| formula | symmetry | system | theory | remark | result | experiment |
|---|---|---|---|---|---|---|
| Be2Sn2P3As | C2 | -2.4% biaxial strain in the (001) plane | DFT-r2SCAN | - | frequency of the lowest Γ-point optical mode (negative values denote imaginary frequencies) 97.23 cm-1 | - |
| In₃Ga₂AlP₆ | No. 21 | - | DFT-PBEsol | - | frequency of the lowest Γ-point optical mode (negative values denote imaginary frequencies) 72.62 cm-1 | - |
| PtAg | No. 166 | on the lattice of PtPd | DFT-r2SCAN | - | frequency of the lowest Γ-point optical mode (negative values denote imaginary frequencies) 93.86 cm-1 | - |
| LaCuO2 | P63/mmc | - | DFT-r2SCAN | - | frequency of the lowest Γ-point optical mode (negative values denote imaginary frequencies) 30.36 cm-1; one-third of the trace of the high-frequency dielectric tensor 4.569; orientationally averaged refractive index in the long-wavelength limit 2.138; signed birefringence (nε − nω) -0.134 | - |
| CdBi₂HfO₆ | No. 146 | - | r2SCAN+D3(BJ)-ATM | - | frequency of the lowest Γ-point optical mode (negative values denote imaginary frequencies) 74.92 cm-1; one-third of the trace of the high-frequency dielectric tensor 5.378; orientationally averaged refractive index in the long-wavelength limit 2.319; signed birefringence (nε − nω) -0.094 | - |
| Eu₄PtPd | No. 12 | - | PET-OMat-S (machine-learned potential) | - | frequency of the lowest Γ-point optical mode (negative values denote imaginary frequencies) 31.32 cm-1 | - |
| RbAg2RhF6 | R-3 | - | WC | - | frequency of the lowest Γ-point optical mode (negative values denote imaginary frequencies) 60.47 cm-1 | - |
| GaAl6As5Bi2 | R3m | - | DFT-r2SCAN | - | frequency of the lowest Γ-point optical mode (negative values denote imaginary frequencies) 27.45 cm-1; lattice thermal conductivity at room temperature, averaged over x, y and z 17.89 W/m-K; lattice thermal conductivity perpendicular to the c axis at room temperature 23.43 W/m-K; lattice thermal conductivity parallel to c (300 K) 6.811 W/m-K; mean phonon thermal conductivity κph at room temperature, excluding phonon-isotope scattering 17.95 W/m-K | - |
| AuInTe₄ | No. 12 | -1.5% biaxial strain in the (001) plane | DFT-PBEsol | - | frequency of the lowest Γ-point optical mode (negative values denote imaginary frequencies) -28.40 cm-1 | - |
| CoZn₅ | No. 155 | - | DFT-PBEsol | - | frequency of the lowest Γ-point optical mode (negative values denote imaginary frequencies) 110.7 cm-1 | - |
| LiClF₂ | No. 194 | - | GAM | - | frequency of the lowest Γ-point optical mode (negative values denote imaginary frequencies) -59.79 cm-1 | - |
| LuPt2Si2 | I4/mmm | on the lattice of LuCr2Si2 | PET-OMat-S (machine-learned potential) | - | frequency of the lowest Γ-point optical mode (negative values denote imaginary frequencies) 33.66 cm-1 | - |
| SrMg5P4 | P-3m1 | - | SG4 | - | frequency of the lowest Γ-point optical mode (negative values denote imaginary frequencies) 89.54 cm-1; one-third of the trace of the high-frequency dielectric tensor 8.843; orientationally averaged refractive index in the long-wavelength limit 2.974; signed birefringence (nε − nω) 0.101 | - |
| MgZnGeO₄ | No. 74 | - | rigid-ion Morse (force field) | - | frequency of the lowest Γ-point optical mode (negative values denote imaginary frequencies) 151.5 cm-1 | - |
| Sc₂ZnSnO₆ | No. 146 | +2% uniaxial strain along [0001], other dimensions held | DFT-PBEsol | - | frequency of the lowest Γ-point optical mode (negative values denote imaginary frequencies) 91.44 cm-1; one-third of the trace of the high-frequency dielectric tensor 4.767; orientationally averaged refractive index in the long-wavelength limit 2.183; signed birefringence (nε − nω) -0.040 | - |
| ordered Sn₀.₈Ge₀.₂S | No. 166 | - | DFT-r2SCAN | - | frequency of the lowest Γ-point optical mode (negative values denote imaginary frequencies) -105.7 cm-1 | - |
| BaPtZn | No. 194 | +1% uniaxial strain along [11-20] | PET-OMat-S (machine-learned potential) | - | frequency of the lowest Γ-point optical mode (negative values denote imaginary frequencies) 44.41 cm-1 | - |
| Sr₂Bi₃ | No. 71 | - | DFT-r2SCAN | - | frequency of the lowest Γ-point optical mode (negative values denote imaginary frequencies) 42.94 cm-1 | - |
| CaLaPdZn₂ | No. 44 | +2.4% biaxial strain in the (100) plane | HSEsol | - | frequency of the lowest Γ-point optical mode (negative values denote imaginary frequencies) 72.65 cm-1 | - |
| D022 TaPd3 | I4/mmm | - | PET-MAD-S 1.6 (machine-learned potential) | - | frequency of the lowest Γ-point optical mode (negative values denote imaginary frequencies) 119.3 cm-1 | - |
| ZnZrO₃ | No. 148 | - | DFT-PBEsol | - | frequency of the lowest Γ-point optical mode (negative values denote imaginary frequencies) 122.4 cm-1; one-third of the trace of the high-frequency dielectric tensor 4.992; orientationally averaged refractive index in the long-wavelength limit 2.234; signed birefringence (nε − nω) -0.155 | - |
| Ta₂FeCoPt₄ | No. 65 | on the lattice of Ta2FeCoNi4 | EAM (force field) | - | frequency of the lowest Γ-point optical mode (negative values denote imaginary frequencies) 68.55 cm-1 | - |
| CaF₂ | No. 136 | - | DFT-PBEsol | - | frequency of the lowest Γ-point optical mode (negative values denote imaginary frequencies) 49.20 cm-1; lattice thermal conductivity at room temperature, averaged over x, y and z 8.439 W/m-K; lattice thermal conductivity perpendicular to the c axis at room temperature 6.954 W/m-K; lattice thermal conductivity parallel to c (300 K) 11.41 W/m-K; mean phonon thermal conductivity κph at room temperature, excluding phonon-isotope scattering 8.467 W/m-K | CaF2 (cubic, Fm-3m): thermal conductivity = 10 W/(m K), thermal conductivity = 9.71 W/(m K) (single crystal, 309 K); CaF2 (fluorite, Fm-3m): thermal conductivity = 9.71 W/(m K) |
| LiTaO3 | Pm-3m | - | DFT-r2SCAN | doubtful: two programs disagree under PBEsol | frequency of the lowest Γ-point optical mode (negative values denote imaginary frequencies) -225.9 cm-1 | - |
| H₂Hg₂O₃ | No. 164 | - | r2SCAN+D3(BJ) | - | frequency of the lowest Γ-point optical mode (negative values denote imaginary frequencies) -187.7 cm-1 | - |
| Ru₃Al₂Si | No. 65 | - | DFT-r2SCAN | - | frequency of the lowest Γ-point optical mode (negative values denote imaginary frequencies) 140.5 cm-1 | - |
| Sr2SCl2 | P-3m1 | - | r2SCAN+D3(BJ) | - | frequency of the lowest Γ-point optical mode (negative values denote imaginary frequencies) 81.72 cm-1 | - |
| BaSrHgSb2 | Cmc21 | - | DFT-PBEsol | - | frequency of the lowest Γ-point optical mode (negative values denote imaginary frequencies) 36.09 cm-1 | - |
| Cu3Ni3Sn2 | Fmmm | - | DFT-PBEsol | - | frequency of the lowest Γ-point optical mode (negative values denote imaginary frequencies) 61.43 cm-1 | - |
| CaMg₂H₆ | No. 123 | - | PBE0 | - | frequency of the lowest Γ-point optical mode (negative values denote imaginary frequencies) 158.9 cm-1 | - |
| CH₄ | No. 15 | at 6 GPa | r2SCAN+D3(BJ) | - | frequency of the lowest Γ-point optical mode (negative values denote imaginary frequencies) 141.5 cm-1 | - |
| CN | No. 58 | - | DFT-r2SCAN | - | frequency of the lowest Γ-point optical mode (negative values denote imaginary frequencies) 297.4 cm-1; one-third of the trace of the high-frequency dielectric tensor 5.051; orientationally averaged refractive index in the long-wavelength limit 2.248 | CN (Pbca): refractive index = 1.462 (film, at 670 nm, 100 K, two-laser interferometry) |